## Sc2InGaN4 (space group Cmmm, orthorhombic), +3.6% biaxial strain parallel to (100), zero out-of-plane strain
DFT-LDA results
calculated band gap: 0.0 eV

## TaWTi2C4 (space group R3m, rhombohedral)
vdW-DF3-opt1 results
density of states within about 0.2 eV of the Fermi level: 0.348 states/eV per atom

## beryllium oxide (space group F-43m, cubic), -1% equibiaxial strain in (110)
MS2 results
energy relative to the unstrained cell: 2.600 meV/atom
mean in-plane stress, positive in tension: -5.598 GPa

## SrBiBS4 (space group C2/m, monoclinic), -1.2% equibiaxial strain in (100)
DFT (PBEsol) results
remark: without LO-TO splitting
highest zone-center phonon frequency: 904 cm-1

## ordered In0.8Al0.2N (space group I-4m2, tetragonal)
DFT (PBEsol) results
elastic constant C44: 87.81 GPa
Poisson's ratio (Hill average): 0.317
Vickers hardness (empirical estimate): 9.227 GPa
longitudinal speed of sound in a polycrystal: 5.954 km/s
transverse speed of sound in a polycrystal: 3.081 km/s
elastic Debye temperature: 422.5 K

## CdTl4Sb4Se (space group R3m, rhombohedral)
r2SCAN meta-GGA results
lowest optical phonon at the zone centre (negative if imaginary): 18.25 cm⁻¹

## ordered Sc0.5In0.5N (space group Pmmn, orthorhombic), uniaxial strain ε = -1% along [001]
WC results
calculated band gap: 1.8 eV

## CuAu-I-type PtMn, uniaxial strain ε = -0.8% along [001]
LDA (VWN) results
remark: doubtful: the run may have ended in a false, metastable or unconverged electronic or spin state
density of states within about 0.4 eV of the Fermi level: 0.625 states/eV per atom
largest spin moment on one atom: 3.566 μB
measured: unstrained PtMn (P4/mmm): ordered moment 4.3 μB (for Mn, atomically ordered)

## ordered Cd0.5Hg0.5S (space group Pmc21, orthorhombic)
r2SCAN meta-GGA results
lattice constant a: 4.182 Å
lattice constant b: 7.225 Å
lattice constant c: 6.809 Å
density: 6.087 g/cm³
mean distance to the nearest neighbour: 2.549 Å

## NbW5Ta2 (space group I4/mmm, tetragonal)
r2SCAN meta-GGA results
volume: 17 Å³/atom

## YTiCu (space group P4/nmm, tetragonal)
HSE06 hybrid DFT results
calculated band gap: 0.0 eV

## Hf2PtS6 (space group P-3m1, trigonal), uniaxial strain ε = -2% along [11-20]
HSE06+D3 results
lowest optical phonon at the zone centre (negative if imaginary): 16.26 cm⁻¹

## Sn3SiGe (space group R3m)
r2SCAN+D3(BJ)-ATM results
volume: 29 Å³/atom

## RuCuNiAl3 (space group P3m1, trigonal)
r2SCAN meta-GGA results
resistivity times mean free path, ρλ (along c): 9.598 10⁻¹⁶ Ω m²

## PdCu2 (space group P-3m1, trigonal)
r2SCAN meta-GGA results
density of states within about 0.2 eV of the Fermi level: 0.390 states/eV per atom
mean Fermi velocity: 7.486 10⁵ m/s

## zinc-blende ZnSe (space group F-43m, cubic), at 1 GPa
N12-SX results
calculated smallest direct gap: 2.550 eV
measured: ZnSe (cubic, F-43m) at ambient pressure: band gap 2.6 eV

## Ca2HgNBi (space group P4/mmm, tetragonal)
r2SCAN meta-GGA results
density of states within about 0.2 eV of the Fermi level: 0.271 states/eV per atom
shear modulus (Hill average): 33.90 GPa
Young's modulus (Hill average): 86.18 GPa
elastic constant C11: 113.0 GPa
elastic constant C12: 28.32 GPa
elastic constant C13: 44.68 GPa

## cesium oxide (space group P-3m1, trigonal)
r2SCAN+rVV10 results
volume: 33 Å³/atom
measured: Cs2O (R-3m): volume 33.10 Å³/atom (diffraction)

## Ru4RhAl5 (space group P4/m, tetragonal)
DFT (PBEsol) results
elastic constant C33: 345.8 GPa
elastic constant C44: 130.7 GPa
Poisson's ratio (Hill average): 0.277
longitudinal speed of sound in a polycrystal: 6.772 km/s
transverse speed of sound in a polycrystal: 3.762 km/s
elastic Debye temperature: 528.4 K

## VSnS3Te (space group P3m1, trigonal)
rVV10 results
remark: doubtful: it relaxed to a cell whose proportions differ from the given one's by over 8%; without LO-TO splitting
highest zone-center phonon frequency: 328 cm-1

## alpha-Ta2C (space group P-3m1), +1.6% biaxial strain in the (11-20) plane
r2SCAN meta-GGA results
remark: without LO-TO splitting
highest zone-center phonon frequency: 656 cm-1

## epsilon-tantalum nitride (space group P-62m, hexagonal), at 6 GPa
vdW-DF3-opt2 results
density of states within about 0.2 eV of the Fermi level: 0.096 states/eV per atom

## Ti6MoWGe4 (space group C2/m, monoclinic)
optB88-vdW results
calculated band gap: 0.0 eV

## Mn2OsSi (space group F-43m, cubic)
HISS results
remark: not the ground state
net magnetic moment: 2.0 μB/atom